rVV10 run on In4BiSb3S4 in P1 finished: bulk modulus = 19 GPa
r²SCAN+rVV10 run on Ti4Ni4In2BiSb in I-4 finished: calculated band gap = 0.5 eV
PET-MAD-S 1.6 (machine-learned potential) run on NbRh7 in Fm-3m finished: lowest optical phonon at the zone centre (negative if imaginary) = 97.14 cm⁻¹
HSE06 run on Ga5AsSb4 in I-4m2 finished: calculated smallest direct gap = 0.691 eV [measured: GaAs0.2Sb0.8 (alloy, F-43m): band gap = 0.68 eV (polycrystal, 300 K, optical)]
r²SCAN-L run on NbPd4 in I4/m, -1.5% biaxial strain in the (001) plane finished: density of states within about 0.2 eV of the Fermi level = 0.791 states/eV per atom, energy relative to the unstrained cell = 4.177 meV/atom, mean in-plane stress, positive in tension = -2.884 GPa
HSE12 run on Mo3Au2 in I4/mmm finished: volume = 16 Å³ per atom
r2SCAN run on TiGeSi in P4/mmm finished: resistivity times mean free path, ρλ (along c) = 9.738 10⁻¹⁶ Ω m²
LDA run on BaGaAs in P3m1 finished: bulk modulus = 47 GPa
r2SCAN run on GaAl4P5 in I-4, +1.6% biaxial strain in the (001) plane, other dimensions held finished: mean distance to the nearest neighbour = 2.392 Å, shortest distance from Ga to its first shell of neighbours = 2.395 Å, longest distance from Ga to its first shell of neighbours = 2.395 Å
PBEsol run on YGaAlN3 in P6_3mc finished: mean electron mass = 0.23 electron masses
PBEsol run on Mg4IrRhSn2 in P-6m2 (remark: without LO-TO splitting) finished: top optical phonon = 289 cm⁻¹
r2SCAN run on A15 Zr3Au finished: density = 9.341 g/cm³, mean distance to the nearest neighbour = 2.837 Å, lattice constant a = 5.510 Å, mean distance from Zr to its 14 nearest neighbours = 3.202 Å [measured: a = 5.486 Å (diffraction)]
PBEsol run on GaAsSiO in P4/nmm, keeping the CrAsSiO lattice (remark: doubtful) finished: density of states within about 0.2 eV of the Fermi level = 0.350 states/eV per atom
MACE-MPA-0 (machine-learned potential) run on damiaoite (PtIn2), uniaxial strain ∥ [110]: +0.75% finished: lowest optical phonon at the zone centre (negative if imaginary) = 124.4 cm⁻¹
PET-OMat-S (machine-learned potential) run on YPd2CuGa2 in P-3m1 (remark: without LO-TO splitting) finished: top optical phonon = 212 cm⁻¹
r2SCAN run on Ge2Sn4SiC in Amm2, uniaxial strain ∥ [100]: +0.8% finished: lowest optical phonon at the zone centre (negative if imaginary) = 47.80 cm⁻¹